DFT results

formula	space group	system	theory	remark	result	measured
α-BFO	-	+1.2% biaxial strain in the (0001) plane	SevenNet-0 (machine-learned potential)	-	volume 13.2 Å³/atom	unstrained BiFeO3 (R3c): volume = 12.46 Å³/atom (298 K, diffraction)
boron nitride	P-6m2, No. 187	started as P-6m2	DFT-LDA	doubtful: it includes the strain energy of another functional's geometry	energy of formation -1.55 eV/atom	BN (hexagonal, P63/mmc): formation enthalpy = -254.4 kJ/mol (298 K)
BaSn	Cmcm, No. 63	-	GGA-PBEsol	-	density 5.538 g/cm³; mean distance to the nearest neighbour 3.277 Å; lattice constant a 5.280 Å; lattice constant b 12.54 Å; lattice constant c 4.637 Å; mean distance from the Sn site to its 2 nearest neighbours 2.952 Å	a = 5.31, b = 12.485, c = 4.65 Å (on the paper's own axes)
selenium	P3_121, No. 152	-	DFT-LDA	-	bulk modulus 40 GPa	bulk modulus = 9.1 GPa (hexagonal, 298 K)
TaC	P-62m	on the lattice of TaN	GGA-PBEsol	-	density of states within about 0.2 eV of the Fermi level 0.665 states/eV per atom	-
GeHg2SnO5	P3m1	at 1.5 GPa	r2SCAN+rVV10	-	theoretical band gap 0.00 eV	-
Sc2Ge2Te5	P-3m1, No. 164	+0.75% biaxial strain in the (0001) plane	DFT-LDA	-	volume 27.4 Å³/atom	-
rutile GeO2	P42/mnm	-3% biaxial strain in the (001) plane	GGA-PBEsol	-	hole mass (harmonic mean over directions) 1.234 m_e	-